According to r²SCAN+rVV10, harmonic, Ag4CdGe2S7 (Cc) has a lowest cell-doubling phonon frequency (r2SCAN, negative if imaginary) of 17 1/cm, a r2SCAN frequency of the highest-lying Γ phonon before the LO-TO correction of 420 1/cm, a minimum optical phonon frequency at q = 0 (r2SCAN, imaginary given as negative) of 24 1/cm, a mean vibrational frequency from the r²SCAN functional of 182 1/cm, a vibrational zero-point energy at the r²SCAN level of 33.9 meV per atom and a r2SCAN ratio of the top to the bottom of the first phonon gap (1 if gapless) of 1.11.
According to the RPA on formation and cohesion (on r²SCAN's orbitals), Zr3O (R-3c) has an E_coh (RPA) of 6.56 eV per atom.
At the revTPSS level, CaFe2Si2 (I4/mmm) shows a net spin moment of 0.41 μB/atom.
According to BSE on r²SCAN, orthorhombic AlOF (Pnma, No. 62) has a X-ray linear dichroism (XLD) at the oxygen K edge of 1.54 Mb and a BSE depth of the lowest-energy O K-edge XAS peak below the CBM of 0.1 eV.
At the a model fitted to full electron-phonon transport (PBEsol, on bands fitted to HSE06's, with spin-orbit coupling) level, tetragonal CuZn2AlSe4 (I-42m, No. 121) shows a peak directionally averaged thermoelectric power factor for holes, predicted by a model fit to full matrix elements of 9.0 μW/(cm K²).
According to r²SCAN, Lu2Ru2O7 (Fd-3m) has a volume of 11.5 Å^3/atom.
At the r²SCAN level, Fe8Al2Si (C2/m) shows a bulk modulus of 149 GPa.
At the r²SCAN level, the (001) surface plane of monoclinic Nb2O5 (C2, No. 5) shows a γ_surf of 0.42 J/m².
According to r²SCAN, monoclinic Hf2ZrN4 (C2/m, No. 12) has a modulus of rigidity of 124 GPa and a Young's modulus of 309 GPa.
At the HSE level, orthorhombic ZnInAsSe (Pmn21, No. 31) shows a calculated electronic band gap of 1.05 eV.
According to Boltzmann equation in the hybrid HSE06, tetragonal NiRhTeO6 (P42nm, No. 102) has a κC/(κP + κC) at 300 K (phonon BTE, HSE06) of 1.14 % and a mode-averaged relative phonon linewidth ⟨Γ/ω⟩ (HSE06 + BTE, 300 K) of 0.78 %.
At the r²SCANh level, scheelite-type CaMoO4 (I41/a, No. 88) shows a calculated electronic band gap of 4.73 eV. In the lab, it shows a band gap of 4.5 eV (tetragonal scheelite, single crystal, optical absorption).
At the r²SCAN level, orthorhombic Pd8InBi2 (Immm, No. 71) shows a mass per unit volume of 11.80 g/cm3, an energy relative to competing phases of 25 meV per atom, a cohesive energy of the solid of 3.94 eV per atom and an electronic DOS g(EF) of 0.33 per eV per atom.
According to HSE, rhombohedral Y6UO12 (R-3, No. 148) has a net spin moment of 0.00 μB/atom.
At the r²SCAN level, orthorhombic LiRa3Ti5Ta3O21 (Cmc21, No. 36) shows a formation energy from the elements of -3.28 eV per atom.
According to an optimally tuned hybrid (PBE-based, with a spin-orbit correction), monoclinic InNbO4 (P2/c, No. 13) has an offset of the lowest direct gap above the band gap, calculated with the optimally tuned hybrid of 0.11 eV.
According to r²SCAN, tetragonal Fe2Co2Al7 (I4/mmm, No. 139) has a principal plasma energy ratio ħω_p,mid/ħω_p,max of 1, a flat-surface solar absorptance of 52 %, a daylight transmittance at a film thickness of 10 nm of 19 %, a localized surface plasmon resonance quality factor −ε1/ε2 at 300 nm of 0.00, a reflectance R at λ = 300 nm of 50 % and a reflectance contrast between polarisations at 300 nm of 7 points.
At the r²SCAN level, LiInSiO4 (Pnma) shows a maximum directional lattice thermal conductivity at 300 K from the Boltzmann transport equation with r2SCAN of 4.43 W/mK.
At the QSGW level, Mg4Nb2O9 (P-3c1) shows an Eg^dir (QSGW) of 7.25 eV.
At the r²SCAN level, the (221) surface of Cu3AsSeS3 (Cm) shows a γ_surf of 0.32 J/m².
At the GGA-PBEsol level, monoclinic Mo2S3 (P21/m, No. 11) shows a formation energy from the elements of -0.82 eV per atom. In the lab, it shows a formation enthalpy of -0.85 eV/atom (298 K).
According to HSE06, on the structure from r²SCANh, monoclinic Ca2YNbO6 (P21/c, No. 14) has an optical dielectric constant ε∞ calculated with HSE06 of 4.01.
At the r²SCAN+U level, YCu3O2(SeO3)2Cl (Pmmn) shows a volume of 13.9 Å^3/atom.
At the HSE level, orthorhombic In2SnSe4 (Pnma, No. 62) (carriers: holes) shows a mh* in the lightest direction (HSE06) of 1.17 m_e, a mh* in the heaviest direction (HSE06) of 2.06 m_e, an assured HSE06 hole DOS effective mass of 2.10 m_e, a valence band complexity factor Nv*K* from HSE06 of 2.0, an assured Nv*K* for holes (HSE06) of 1.7 and a smallest HSE06-calculated vertical energy distance from the hole band to the next band near the VB edge of 0.00 eV.